{"compound": "CrPtO2", "space_group": "C2/m", "system": "under uniaxial strain of +1.2% in the [001] direction", "method": "PBEsol", "magnetic moment [μB/atom]": 0.00}
{"compound": "ZrAl2BaO6", "space_group": "I-42m", "method": "PBEsol", "mean atomic volume [Å3/atom]": 10.7}
{"compound": "PdCo4Fe5", "space_group": "P4/mmm", "system": "-0.5% biaxial strain parallel to (001)", "method": "EAM (force field)", "remark": "doubtful: it relaxed to a cell whose proportions differ from the given one's by over 8%", "strain energy E_s [meV/atom]": 0.182, "direction-averaged in-plane stress σ_ip (positive for tension) [GPa]": -0.471}
{"compound": "NaCl-type ErP", "method": "PBEsol", "remark": "not the ground state", "mean atomic volume [Å3/atom]": 21.4}
{"compound": "cubic TiPbO3", "space_group": "Pm-3m", "experiment": "TiPbO3 (P4mm): volume = 12.68 Å³/atom (298 K, diffraction)", "method": "rSCAN", "mean atomic volume [Å3/atom]": 12.2}
{"compound": "layered hexagonal AlN", "method": "PBEsol", "relative energy vs. the wurtzite polymorph [meV/atom]": 96.14}
{"compound": "wurtzite GaN", "system": "+3.6% biaxial strain parallel to (0001)", "method": "PBE", "strain energy E_s [meV/atom]": 34.57, "direction-averaged in-plane stress σ_ip (positive for tension) [GPa]": 12.33}
{"compound": "Co5Y", "space_group": "P6/mmm", "experiment": "net moment = 1.4 μB/atom (at 4 K, by SQUID magnetometry, on a single crystal)", "method": "vdW-DF-C09", "magnetic moment [μB/atom]": 1.09}
{"compound": "Al5GaP3As3", "space_group": "P3m1", "system": "-1% biaxial strain parallel to (0001)", "method": "r2SCAN", "direction-averaged hole mass m_h (harmonic mean) [m_0]": 0.328, "strain energy E_s [meV/atom]": 2.567, "direction-averaged in-plane stress σ_ip (positive for tension) [GPa]": -1.927}
{"compound": "MoNbN2", "space_group": "P-6m2", "method": "MACE-MPA-0 (machine-learned potential)", "bulk modulus B [GPa]": 424}
{"compound": "ordered CdSe0.5Te0.5", "space_group": "P3m1", "method": "PET-OMat-S (machine-learned potential)", "bulk modulus B [GPa]": 39}
{"compound": "Mo3Ti3Si4", "space_group": "Amm2", "system": "in the unit cell of Ti3Mo3Ga4", "method": "PBE", "average DOS within approximately ±0.2 eV of the Fermi level [states/eV per atom]": 0.782}